half-Heusler SnAuSc, at p = 1 GPa by optB88-vdW -> volume 22.8 Å³/atom; vs measured: SnAuSc (F-43m) at ambient pressure: volume = 22.04 Å³/atom (diffraction)
Mo$_{3}$Ta$_{2}$ (space group R$\bar{3}$m, #166) by r²SCAN -> bulk modulus 247 GPa
Si by PBE -> calculated band gap 0.61 eV; vs measured: band gap = 1.1 eV (crystalline)
GaAs, +3% strain along [001], no Poisson relaxation by Tersoff (force field) -> energy relative to the unstrained cell 7.660 meV/atom, uniaxial stress, positive in tension 3.567 GPa
AgLi (space group P4/nmm, #129), superlattice period 2 + 2 by r²SCAN -> resistivity times mean free path, ρλ (along c) 14.39 10⁻¹⁶ Ω m²
calcite-type InBO$_{3}$ by GLLB-SC -> hole mass (harmonic mean over directions) 1.658 m_e
AlGa$_{2}$InAs$_{4}$ (space group I$\bar{4}$2m, #121) by PBEsol -> elastic constant C33 101.3 GPa, elastic constant C44 47.72 GPa, Poisson's ratio (Hill average) 0.263, Vickers hardness (empirical estimate) 5.596 GPa, longitudinal speed of sound in a polycrystal 4.796 km/s, transverse speed of sound in a polycrystal 2.718 km/s
GaInN$_{2}$ (space group P$\bar{4}$m2, #115), +2.4% strain along [001], no Poisson relaxation by PBEsol -> mean distance to the nearest neighbour 2.030 Å, shortest distance from Ga to its first shell of neighbours 1.989 Å, longest distance from Ga to its first shell of neighbours 1.989 Å
V3Co (space group Pm-3n), on the lattice of V3Ir by revPBE (remark: doubtful) -> density of states within about 0.2 eV of the Fermi level 0.825 states/eV per atom
AlAs, (111) in-plane biaxial strain of -1% by MS2 -> calculated band gap 1.72 eV; vs measured: unstrained AlAs (cubic, F-43m): band gap = 2.16 eV (indirect)
GaYScN$_{3}$ (space group P3m1, #156) by PBE -> calculated band gap 0.86 eV
AlGaN$_{2}$ (space group P3m1, #156), (11$\bar{2}$0) in-plane biaxial strain of +2% by HSE06@PBE -> calculated smallest direct gap 3.778 eV